HSE06@PBE predicts that phenacite-type Ge₃N₄ (-1.5% uniaxial strain parallel to [11̄00]) has a calculated minimum vertical band gap of 3.701 eV. PBE0 predicts that rubidium lithium hydride (RbLiH₂) in #123 has a calculated minimum vertical band gap of 3.619 eV. PBEsol predicts that RbLiTaNbO6 in R3 (on the lattice of KLiTaNbO6) has a calculated minimum vertical band gap of 2.624 eV. GLLB-SC predicts that a 2D sheet of GeTe has a calculated minimum vertical band gap of 1.164 eV. HSE06@PBE gives sodium bismuth hafnium oxide (NaBiHf₂O₆) in #99 a calculated minimum vertical band gap of 4.301 eV. PBEsol predicts that beryllium zinc sulfide (BeZnS₂) in #160 (under biaxial strain of +3% in the (0001) plane) has a calculated minimum vertical band gap of 3.088 eV. r²SCAN+D3(BJ)-ATM predicts that Li₂H₆SeSO₁₀ in #1 (under biaxial strain of +1.6% in the (010) plane, other dimensions fixed) (remark: doubtful: this method may have relaxed the cell to another structure than the given one) has a calculated minimum vertical band gap of 4.793 eV. GFN1-xTB (tight binding) predicts that Ge₄Si in #12 (under biaxial strain of +0.8% in the (100) plane) has a calculated minimum vertical band gap of 0.622 eV. Experiment gives Si0.2Ge0.8 (hexagonal (lonsdaleite, 2H) random alloy, P63/mmc) a band gap of 0.57 eV (nanostructure, 4 K, photoluminescence). LDA gives Se in #152 a calculated minimum vertical band gap of 0.220 eV. Measurements on it find a smallest direct gap of 1.95 eV (at an unstated temperature). HSE06@PBE predicts that CsKFCl in #123 (same cell size and shape as CsRbFCl) has a calculated minimum vertical band gap of 6.152 eV. PBE0@PBE gives indium gallium aluminum arsenide (InGaAlAs₃) in #8 a calculated minimum vertical band gap of 1.945 eV. PBE+D3(BJ) predicts that W₄S₅Se₃ in #6 (Pm ordered phase, 45% dissimilar pairs) has a calculated minimum vertical band gap of 1.244 eV.